With r2SCAN+rVV10, we obtain for hexagonal Cl6 Eu2 Sn1 [P-62m] (remark: the magnetic order is undecided) a net magnetic moment μ of 1.56 μB per atom.
Calculations on monoclinic N3 Rb1 [C2/m] with r2SCAN+rVV10 (remark: without LO-TO splitting) yield a highest-frequency Γ mode without LO–TO splitting of 2116 cm-1. When N3 Rb1 (I4/mcm) is measured, the highest zone-centre phonon is 2008 cm⁻¹ (infrared).
Calculations on hexagonal N2 Th1 Zn1 [P6_3/mmc] with HSE06 yield a computed E_gap of 2.71 eV.
Calculations on trigonal As2 K2 S6 Sn1 [P-3] with r2SCAN yield a conduction-band density of states effective mass of 0.59 mₑ, a lightest principal electron mass of 0.48 mₑ, an electron effective mass in the heaviest direction of 1.06 mₑ, a CB to CB+1 separation ΔE at the CBM k-point of 1.56 eV, a hole DOS mass of 6.28 mₑ and a minimum eigenvalue of the hole effective-mass tensor of 1.45 mₑ.